DFT results

At the DFT (r2SCAN) level, DyNbO4 (C2/c) shows a computed electronic band gap of 1.37 eV. In experiments on it, the band gap is 4.9 eV (monoclinic fergusonite, powder, 300 K, diffuse reflectance).